DFT results

AlMnNi2C (P4/mmm) by hybrid DFT (HSE06) → density of states within about 0.2 eV of the Fermi level 0.295 states/eV per atom, spin polarisation near the Fermi level -1.27 %, largest spin moment on one atom 3.218 μB
C13H10N4Te5 (C2, No. 5), (010)-plane biaxial strain: +1.5% by r2SCAN+D3(BJ) → hole mass (harmonic mean over directions) 1.175 m_e
titanium platinum nickel silicide Ti3Pt2NiSi3 (P3m1, No. 156), under uniaxial strain of -1% in the [11-20] direction by AK13 (remark: doubtful) → mean electron mass 0.56 m_e
PoZr (P6_3/mmc, No. 194) by MS1 (remark: doubtful) → mean Fermi velocity 3.829 10⁵ m/s
calcium palladium hydride Ca2PdH4 (I4/mmm, No. 139) by SOGGA11 → volume 13 Å³/atom
RuGa2 intermetallic (Fddd, No. 70) by hybrid DFT (HSE06) → density 9.526 g/cm³, mean distance to the nearest neighbour 2.556 Å, lattice constant a 4.727 Å, lattice constant b 8.173 Å, lattice constant c 8.682 Å, mean distance from the Ru site to its 10 nearest neighbours 2.659 Å; vs expt.: a = 8.19, c = 8.712 Å (orthorhombic TiSi2 type, ceramic, powder XRD, on the paper's own axes)
hafnium indium phosphide Hf2InP (P6_3/mmc, No. 194) by SevenNet-0 (machine-learned potential) → bulk modulus 127 GPa
Br6K2Si (I4/m, No. 87) by LAK → mean electron mass 0.49 m_e
C16H8O3 (P2_12_12_1, No. 19) by r2SCAN+D3(BJ) → theoretical smallest direct gap 3.091 eV
InB3P4 (P-4m2) by GFN1-xTB (tight binding) → volume 15 Å³/atom
hcp ruthenium, (0001)-plane biaxial strain: -1.6% by GFN1-xTB (tight binding) → volume 14 Å³/atom; vs expt.: unstrained Ru (P63/mmc): volume = 13.57 Å³/atom (diffraction)
manganese chromium tin sulfide Mn2CrSnS6 (R3, No. 146) by GAM → density of states within about 0.2 eV of the Fermi level 0.277 states/eV per atom, spin polarisation near the Fermi level 94.19 %, largest spin moment on one atom 4.224 μB